Computed values

[r²SCAN+rVV10] Cu₂HfTe₃ [#12]: volume = 24.5 Å³ per atom; vs experiment: volume = 24.42 Å³/atom (diffraction)
[r²SCAN+rVV10] B2 CuBe: formation energy = -0.11 eV per atom
[r²SCAN+U] Mg₂FeGaAl₂O₈ [#20] (remark: without scattering by spins): lattice thermal conductivity along a at 300 K by the Boltzmann equation in r2SCAN+U = 31.67 W/(m K), lattice thermal conductivity along b at 300 K by the Boltzmann equation in r2SCAN+U = 31.76 W/(m K), lattice thermal conductivity along c at 300 K by the Boltzmann equation in r2SCAN+U = 33.14 W/(m K), lattice thermal conductivity in its best direction at 300 K by the Boltzmann equation in r2SCAN+U = 33.14 W/(m K), mean lattice thermal conductivity with one isotope of each element at 300 K by the Boltzmann equation in r2SCAN+U = 32.63 W/(m K)
[isotropic Eliashberg theory in PBEsol] Ba₄HgSi [#11]: superconducting temperature by isotropic Eliashberg theory = 1.7 K
[HSE] HgCd₂ZnSe₄ [#121]: calculated least direct gap = 1.23 eV
[r²SCAN] Rh₃AlBi₂ [#193], (20-23) slab: surface energy = 0.70 J/m²
[r²SCAN] Co₅Pt [#166]: density = 11.66 g/cm³, energy above competing phases = 42 meV/atom, cohesive energy = 4.92 eV/atom, states at Fermi level = 0.83 per eV per atom
[r²SCAN+rVV10] magnesium germanium nitride [#115]: volume = 11.6 Å³ per atom
[G0W0 from r²SCAN] RhSi₂ [#225], start: r²SCAN: lifetime of electrons at 2 eV by G0W0 = 16.1 fs, inelastic mean free path of electrons at 2 eV by G0W0 = 9.8 nm, lifetime of holes at 2 eV by G0W0 = 7.8 fs, inelastic mean free path of holes at 2 eV by G0W0 = 4.5 nm, inelastic mean free path of electrons at 5 eV by G0W0 = 2.2 nm
[r²SCAN+rVV10] MgCdS₂ [#160], (11-20) slab: ionization energy = 6.38 eV
[r²SCAN] Ba₄SrO₄ [#166]: volume = 23.9 Å³ per atom
[r²SCAN] BeSiO₃ [#72]: share of the positive part of the expansion at 300 K that modes with a negative Grüneisen parameter cancel, by r2SCAN = 9 %, mean linear thermal expansion at 300 K in the full quasi-harmonic approximation by r2SCAN = 3.6 10⁻⁶/K
[r²SCAN+rVV10] Be₂PoTe [#122]: density = 6.23 g/cm³, energy above competing phases = 2 meV/atom, cohesive energy = 3.47 eV/atom
[r²SCAN] Sc₄Hf₂Tc₃Al₃ [#164], (11-21) slab: surface energy = 1.97 J/m²
[r²SCANh] BeMo₃O₇ [#173]: calculated least direct gap = 1.79 eV, density = 6.11 g/cm³
[HSE] InGa₁₂AlN₁₄ [#146]: calculated band gap = 2.89 eV
[r²SCAN] SiAs₁₂O₂₀ [#82], (110) slab: surface energy = 0.52 J/m²
[Meep, on r²SCAN] Bi₂In₃O₈ [#12]: wire-grid extinction ratio at 248 nm = 17.4 dB, wire-grid transmittance at 248 nm = 56 %
[linear response in r²SCAN] MgAg4 [I4/m]: electron-phonon coupling λ in r2SCAN = 0.19
[r²SCAN+rVV10] Pb₂Bi₂SnTe₂Se₂S₂ [#166], (0001) slab: ionization energy = 5.24 eV
[r²SCAN] Hf₄NH₅ [#160]: magnetic moment = 0.00 μB per atom
[Boltzmann equation in r²SCAN+U] calcium metavanadate [#12], temperature: 300: mean lattice thermal conductivity at 300 K by the Boltzmann equation in r2SCAN+U = 3.97 W/(m K), lattice thermal conductivity in r2SCAN+U at 300 K in the worst direction = 1.87 W/(m K), ratio of the lattice thermal conductivity in r2SCAN+U at 300 K in the best direction to that in the worst = 3.6, mean width of the phonons, as a share of their frequency, in r2SCAN+U at 300 K = 3.9 %, share of the lattice thermal conductivity that is tunnelling between modes at 300 K by the Boltzmann equation in r2SCAN+U = 11.08 %
[r²SCAN+rVV10] InSn [#123], (212) slab: work function = 4.14 eV
[GGA-PBEsol] Cu₄MgZnGe₂O₈ [#10]: density = 5.85 g/cm³, energy above competing phases = 36 meV/atom
[r²SCAN] BaMgO₂ [#152]: formation energy = -2.81 eV per atom
[r²SCAN] LiCuBe₇ [#109]: density = 2.79 g/cm³, energy above competing phases = 30 meV/atom, cohesive energy = 3.59 eV/atom, states at Fermi level = 0.12 per eV per atom
[r²SCAN+U] lead manganite [#194]: bulk modulus = 142 GPa
[r²SCAN+rVV10] GaAlTe₅ [#8]: magnetic moment = 0.00 μB per atom
[r²SCAN with the gap of HSE06, with independent particles] Pt₄SeS₃ [#111]: film's extinction coefficient k at 193 nm = 1.38, film's refractive index n at 193 nm = 2.24
[r²SCAN+rVV10] SmBi8 [P-3m1], (10-16) surface: surface energy = 0.37 J/m²
[HSE] paraelectric LiNbO3 [R-3c]: calculated least direct gap = 4.11 eV, calculated band gap with spin-orbit coupling = 3.98 eV, density = 4.67 g/cm³, energy above competing phases = 32 meV/atom; vs experiment: LiNbO3 (R3c): smallest direct gap = 3.9 eV (single crystal, 298 K, direct transition), band gap = 3.88 eV (UV absorption edge); LiNbO3 (point group 3m, R3c): density = 4.7 g/cm³ (single crystal)
[r²SCAN] Co₇ZnB₄ [#38], (013) slab: surface energy = 2.40 J/m²